First-principles data

Within DFT-PBE, Pb2ZrTiO6 (P4mm) (-1.2% biaxial strain in the (100) plane) is found to have a mean atomic volume of 14.1 Å^3/atom. Within PET-OMat-S (machine-learned potential), Na2Te (sodium telluride) (Fm-3m) is found to have an aggregate compressional wave velocity V_P of 3.317 km/s, a transverse acoustic velocity v_T in polycrystalline form of 1.780 km/s and a Debye temperature from elastic constants of 184.7 K. LiAlIr4O8 (F-43m) was studied in DFT-PBE (remark: doubtful), where its m_h* (harmonic average over directions) equals 3.301 m0. SiGe (P3m1) ((10-10) in-plane biaxial strain of +2%, no out-of-plane cell relaxation) was studied in GFN1-xTB (tight binding), where its lowest Γ-point phonon frequency excluding acoustic modes (imaginary reported as negative) equals 58.31 cm-1. Within PET-OMat-S+D3(BJ) (machine-learned potential), La3NbO7 (Cmcm) (ε_biax = +2% in the (001) plane) is found to have a ΔE vs. the undeformed cell of 8.987 meV/atom and an average in-plane stress (tensile positive) of 4.617 GPa. Within DFT-PBE, PbSrTi2O6 (P4/mmm) (+1.5% shear, axes [110] and [001]) (remark: doubtful) is found to have a mean nearest-neighbor separation of 2.129 Å and a d_max from Pb to its first coordination shell of 2.847 Å. Within DFT-PBE, InBPSb (P3m1) is found to have a Debye temperature from elastic constants of 345.8 K. Within DFT (LDA), Y2ScGaN4 (R-3m) (at the lattice parameters of Y2ScInN4) (remark: without LO-TO splitting) is found to have an ω_max(Γ) of 572 cm-1. Within DFT (LDA), Ge8SSe7 (Pm) (ε_biax = +2.4% in the (001) plane) is found to have a mean atomic volume of 21.9 Å^3/atom. HFeO2 (Pmn21) (+2.25% shear strain between [100] and [001]) was studied in DFT (LDA), where its near-Fermi-level density of states (DOS, window half-width ≈ 0.2 eV) equals 0.516 states/eV per atom, its spin polarization P close to the Fermi level equals -99.39 %, its largest local magnetic moment (spin contribution) equals 0.909 Bohr magnetons, its ΔE vs. the undeformed cell equals 1.437 meV/atom and its shear stress equals 2.826 GPa. In the lab, HFeO2 (Pnma) shows an ordered moment of 4.45 μB (for Fe, at 15 K, by neutron diffraction, on a powder). Sn2CdZnO4 (P4/mmm) was studied in SevenNet-l3i5 (machine-learned potential), where its mean atomic volume equals 14.4 Å^3/atom. Within DFT-PBE, L12 Au3Cu is found to have a lattice parameter along the a axis of 4.042 Å, a mass density of 16.46 g/cm^3 and a mean nearest-neighbor separation of 2.858 Å. Measurements on it find a = 3.985 Å (cP4).